Computed values

- rock-salt lanthanum monoselenide, at 3 GPa: GGA-PBE volume 27.3 Å³/atom [experiment: LaSe (Fm-3m) at ambient pressure: volume 27.82 Å³/atom (diffraction)]
- tetragonal ordered HgS₀.₅Te₀.₅ (P-4m2, No. 115), -1% biaxial strain in the (001) plane: GGA-PBE volume 31.6 Å³/atom